DFT results

r²SCAN+SOC run on MoW (space group Imma), C2/m before relaxation finished: DOS near EF (about ±0.2 eV) = 0.463 states/eV per atom
MS2 run on cubic perovskite RuSrO3 finished: DOS near EF (about ±0.2 eV) = 0.236 states/eV per atom, near-EF spin polarization = -83.83 %, largest local magnetic moment (spin contribution) = 1.372 Bohr magnetons; vs experiment: RuSrO3 (Pnma): ordered moment = 1.4 μB (for Ru, neutron powder diffraction)
AM05 run on AlAg (space group R-3m) finished: DOS near EF (about ±0.2 eV) = 0.339 states/eV per atom, mean Fermi speed = 9.072 10⁵ m/s
DFT-LDA run on Cd4NaAs3 (space group R-3m) finished: DOS near EF (about ±0.2 eV) = 0.043 states/eV per atom
vdW-DF-cx run on Li3In2 (space group P-3m1) (remark: doubtful) finished: DOS near EF (about ±0.2 eV) = 0.313 states/eV per atom
PW91 run on Al2CuPt (space group P2/m), ε_biax = -3% in the (001) plane finished: DOS near EF (about ±0.2 eV) = 0.355 states/eV per atom, mean Fermi speed = 6.883 10⁵ m/s
GGA-PBE run on Mo2Hf2C3 (space group R3m), under biaxial strain of +3% in the (11-20) plane, other dimensions fixed finished: DOS near EF (about ±0.2 eV) = 0.614 states/eV per atom, strain-induced change in total energy = 33.52 meV/atom, ⟨σ∥⟩ (tension positive) = 12.90 GPa
GGA-PBE run on B27 FeB (remark: doubtful) finished: DOS near EF (about ±0.2 eV) = 0.889 states/eV per atom
GGA-PBEsol run on NbTaN2 (space group Pmm2), ε_biax = +2% in the (001) plane finished: DOS near EF (about ±0.2 eV) = 0.052 states/eV per atom, strain-induced change in total energy = 19.86 meV/atom, ⟨σ∥⟩ (tension positive) = 14.78 GPa
LDA (VWN) run on Sb (space group P63/mmc) finished: DOS near EF (about ±0.2 eV) = 0.695 states/eV per atom, mean Fermi speed = 10.62 10⁵ m/s
LAK run on Mo3Ta (space group Cmmm) finished: DOS near EF (about ±0.2 eV) = 0.441 states/eV per atom, mean Fermi speed = 6.882 10⁵ m/s
GGA-PBEsol run on HfTi2MoN4 (space group P4/mmm) finished: DOS near EF (about ±0.2 eV) = 0.488 states/eV per atom
GGA-PBEsol run on CoMnP (space group P-62m) finished: DOS near EF (about ±0.2 eV) = 0.601 states/eV per atom, near-EF spin polarization = -20.81 %, largest local magnetic moment (spin contribution) = 2.606 Bohr magnetons
GGA-PBEsol run on RuSTe (space group Cm) finished: DOS near EF (about ±0.2 eV) = 0.585 states/eV per atom
LDA (VWN) run on ZrNb2N3 (space group Immm), -2.4% biaxial strain in the (100) plane finished: DOS near EF (about ±0.2 eV) = 0.401 states/eV per atom
DFT-LDA run on IrNiGeSi (space group Pm) finished: DOS near EF (about ±0.2 eV) = 0.268 states/eV per atom